{"compound": "tetragonal Cu2CoNi", "space_group": "I-4m2", "method": "PET-OMat-S (machine-learned potential)", "elastic stiffness coefficient c44 [GPa]": 96.95, "Poisson's ratio (Voigt–Reuss–Hill average)": 0.330, "longitudinal sound velocity vl (polycrystalline) [km/s]": 5.381, "transverse elastic wave velocity in the polycrystal [km/s]": 2.711, "elastic Debye temperature θD [K]": 403.5}
{"compound": "thortveitite-type Cd2V2O7", "system": "-3.6% biaxial strain in the (001) plane", "method": "DFT-PBE", "electron band mass [m₀]": 1.62}
{"compound": "orthorhombic W5Ge3Si7", "space_group": "Fmm2", "method": "AM05", "remark": "doubtful: it includes the strain energy of another functional's geometry", "E_form [eV atom⁻¹]": -0.3}
{"compound": "cubic Ta6GeSi", "space_group": "Pm-3", "method": "DFT (LDA)", "DOS within ~0.2 eV of EF [states/eV per atom]": 1.087}
{"compound": "monoclinic NbVO5", "space_group": "Cm", "system": "+6.75% shear strain between [010] and [100]", "method": "DFT-r2SCAN", "mean distance to the closest neighbouring atom [Å]": 1.764, "d_min(Nb–first shell) [Å]": 1.774, "longest Nb bond length in the first coordination shell [Å]": 1.962}
{"compound": "WSSe", "system": "free-standing 2D crystal", "method": "HSE06@PBE", "calculated lowest direct band-gap energy E_dir [eV]": 2.492}
{"compound": "CoCu", "space_group": "P-6m2", "method": "DFT-r2SCAN", "DOS within ~0.2 eV of EF [states/eV per atom]": 0.518, "average vF [10⁵ m/s]": 5.355, "spin polarization near EF [%]": -44.85, "largest local spin magnetic moment μ_spin [Bohr magnetons]": 1.889}
{"compound": "cubic Mo2C", "space_group": "Fd-3m", "system": "on the lattice of Ti2C", "method": "DFT-PBEsol", "DOS within ~0.4 eV of EF [states/eV per atom]": 0.604}
{"compound": "tetragonal Cs2LiInCl4", "space_group": "P4mm", "system": "on the lattice of Cs2LiAgCl4", "method": "DFT-PBEsol", "remark": "doubtful", "directionally averaged hole effective mass (harmonic mean) [m₀]": 1.175}
{"compound": "tetragonal LiCr2InF8", "space_group": "I422", "system": "spins alternating (101) planes", "method": "revPBE", "net magnetic moment μ [μB/atom]": 0.0}
{"compound": "CdMg4STe4", "space_group": "Imm2", "method": "PBE+D3(BJ)", "remark": "doubtful: it includes the strain energy of another functional's geometry", "E_form [eV atom⁻¹]": -0.8}
{"compound": "Sc2In2SeS3Te2", "system": "free-standing 2D crystal", "method": "DFT-HSE06", "calculated lowest direct band-gap energy E_dir [eV]": 0.874}
{"compound": "hexagonal HfW5N6", "space_group": "P-6m2", "method": "PET-OMat-S (machine-learned potential)", "frequency of the lowest Γ-point optical mode (negative values denote imaginary frequencies) [cm⁻¹]": 60.34}
{"compound": "trigonal HfZrTiSe6", "space_group": "P3m1", "method": "MACE-MPA-0 (machine-learned potential)", "bulk modulus [GPa]": 85}
{"compound": "FeB4", "space_group": "Pnnm", "system": "at 10 GPa", "method": "DFT-PBEsol", "length of lattice vector a [Å]": 4.416, "b [Å]": 5.242, "c-axis length [Å]": 2.955, "crystallographic density Dx [g/cm³]": 4.812, "mean distance to the closest neighbouring atom [Å]": 1.747, "d_min(Fe–first shell) [Å]": 1.976, "observed": "FeB4 (Pnnm): a = 4.579, b = 5.298, c = 2.999 Å (diffraction, on the paper's own axes)"}
{"compound": "SiS2-type BeBr2", "system": "-1.2% uniaxial strain along [001]", "method": "GLLB-SC", "calculated Eg [eV]": 8.7}
{"compound": "tetragonal AgCrF3", "space_group": "I4/mcm", "method": "DFT-PBEsol", "net magnetic moment μ [μB/atom]": 0.8}
{"compound": "trigonal WSiC2", "space_group": "P3m1", "system": "+1.2% biaxial strain in the (10-10) plane", "method": "DFT-PBEsol", "DOS within ~0.2 eV of EF [states/eV per atom]": 0.347}
{"compound": "monoclinic WMoS4", "space_group": "Pm", "method": "PBE+D3(BJ)", "frequency of the lowest Γ-point optical mode (negative values denote imaginary frequencies) [cm⁻¹]": 148.9, "average ε∞": 12.40, "n∞ (orientational average)": 3.521}
{"compound": "orthorhombic TaNbMo2Ni12", "space_group": "Pmm2", "method": "DFT-PBEsol", "calculated Eg [eV]": 0.0}
{"compound": "orthorhombic TaNbO5", "space_group": "Pmm2", "system": "+2% biaxial strain in the (001) plane", "method": "DFT-PBE", "directionally averaged hole effective mass (harmonic mean) [m₀]": 1.984, "E(ε) − E(0) [meV atom⁻¹]": 10.96, "half-trace of the in-plane stress tensor (compression negative) [GPa]": 7.100}
{"compound": "orthorhombic YScSb4", "space_group": "Amm2", "method": "RPBE", "DOS within ~0.2 eV of EF [states/eV per atom]": 0.536}
{"compound": "monoclinic Mg2CdZn3O6", "space_group": "Cm", "system": "-1.5% uniaxial strain along [001]", "method": "DFT-r2SCAN", "longest Cd bond length in the first coordination shell [Å]": 2.173, "mean transverse strain ε_trans [%]": 0.561}
{"compound": "monoclinic HfCu", "space_group": "Cm", "method": "PET-OMAD-S (machine-learned potential)", "frequency of the lowest Γ-point optical mode (negative values denote imaginary frequencies) [cm⁻¹]": -42.42}